* Ca9Sn3N2 [P-3m1]: r2SCAN meta-GGA formation energy -0.92 eV per atom
* KGa3Al2SnP6 [R3m]: HSE06 hybrid DFT formation energy -0.51 eV per atom
* NaZnBr3 [R-3]: r2SCAN meta-GGA formation energy -1.27 eV per atom
* La3Ni2TaO9 [P21/c]: r2SCAN+U formation energy -3.07 eV per atom
* Cs4BaSr3As4O12 [P1]: r2SCAN meta-GGA formation energy -2.17 eV per atom
* PrNiIn4 [Cmcm]: r2SCAN meta-GGA formation energy -0.47 eV per atom
* LiInSi [F-43m]: r2SCAN meta-GGA formation energy -0.21 eV per atom
* Ti7O9N2 [C2/m]: r2SCAN meta-GGA formation energy -2.89 eV per atom
* FeAsO4 [Pbcn]: r2SCAN+U formation energy -1.54 eV per atom; vs measured: FeAsO4 (P21/c): formation enthalpy = -899 kJ/mol (298.15 K, calorimetry)
* CuGaGeSiAs2P2 [P1]: HSE06 hybrid DFT formation energy -0.24 eV per atom
* RuAs3 [Im-3]: r2SCAN meta-GGA formation energy -0.23 eV per atom
* LiMgPt [F-43m]: r2SCAN meta-GGA formation energy -0.44 eV per atom
* Cs4Zn5BeTe8 [I222]: r2SCAN meta-GGA formation energy -0.85 eV per atom
* MgAl2SiN4 [I-42m]: HSE06 hybrid DFT formation energy -1.34 eV per atom
* Li3YSb2 [P-3m1]: r2SCAN+rVV10 formation energy -0.97 eV per atom
* ZnAs2 [Pna21]: r2SCANh formation energy -0.24 eV per atom; vs measured: ZnAs2 (P21/c): formation enthalpy = -7.6 kcal/mol (298 K)
* KIn2As2 [R-3m]: vdW-DF3-opt2 formation energy -0.31 eV per atom
* Mg2Mn3Mo5N10 [R3m]: r2SCAN meta-GGA formation energy -0.81 eV per atom
* Pb9Mn3O16 [P-4n2]: r2SCAN meta-GGA formation energy -1.48 eV per atom
* Ta2Tl2CS2 [R-3m]: vdW-DF3-opt2 formation energy -0.72 eV per atom
* Sr2HfO4 [P42/ncm]: r2SCAN meta-GGA formation energy -3.45 eV per atom
* CsAgIn2Te4 [C2/c]: r2SCAN meta-GGA formation energy -0.66 eV per atom
* Mg3ScO4 [Pm-3m]: r2SCAN meta-GGA formation energy -2.83 eV per atom
* GdTiO3 [Pnma]: r2SCAN meta-GGA formation energy -3.49 eV per atom